First-principles data

Within r2SCAN+U, Mo5O12 in R-3c is found to have a cell volume per atom of 18.9 Å3/atom.
K2FeTiO4 in Pca21 was studied in r2SCAN+U, where its cell volume per atom equals 16.0 Å3/atom.
NaSr2AsO4 in Pmn21 was studied in DFT-HSE06, where its cell volume per atom equals 15.7 Å3/atom.
Within r2SCAN+rVV10, HoErTaB6 in P6mm is found to have a cell volume per atom of 10.6 Å3/atom.
Within r2SCAN+rVV10, Nd4B4C4TeSe2 in Cmce is found to have a cell volume per atom of 15.9 Å3/atom.
Sr8Bi2Te5 in I4/mmm was studied in r2SCAN+rVV10, where its cell volume per atom equals 40.6 Å3/atom.
Within DFT-r2SCAN, ZnGaPS in Pmn21 is found to have a cell volume per atom of 20.0 Å3/atom.
Within r2SCAN+rVV10, Ba2RuGe3 in P-62m is found to have a cell volume per atom of 26.1 Å3/atom.
Within DFT-r2SCAN, Pd6Sn2Si in P-62m is found to have a cell volume per atom of 16.1 Å3/atom.
ScNi6Si4 in P-6m2 was studied in DFT-r2SCAN, where its cell volume per atom equals 12.0 Å3/atom.
Ba7In4HfNb4O24 in R3m was studied in DFT-r2SCAN, where its cell volume per atom equals 14.2 Å3/atom.
CrCl2 (chromium(II) chloride) in C2/m was studied in r2SCAN+U+rVV10, where its cell volume per atom equals 22.6 Å3/atom. Experimentally, CrCl2 (Pnnm) has a volume of 23.00 Å³/atom (diffraction).